DFT results

- AlTa3C2 in P6_3/mmc, uniaxial strain ∥ [0001]: -1.5%: DFT-LDA volume 12.8 Å³/atom [lab value: unstrained AlTa3C2 (P63/mmc): volume 13.32 Å³/atom (293 K, diffraction)]
- NbWAl6 in P4/mmm, at 12 GPa: DFT (PBEsol) volume 14.2 Å³/atom